DFT results

## FeSi-type RuSi, (001) surface plane, 9.4 Å thick film
LAK results
computed energy gap: 0.00 eV
lab value: bulk RuSi (P213): band gap 0.26 eV (electrical transport)